As measured, Cd0.5Zn0.5S0.5Se0.5 (wurtzite, P63mc) has a band gap of 2.43 eV (film, 300 K, optical transmission). CdSSeZn (space group Cm) was studied in HSE06 hybrid DFT, where its theoretical E_g equals 2.14 eV.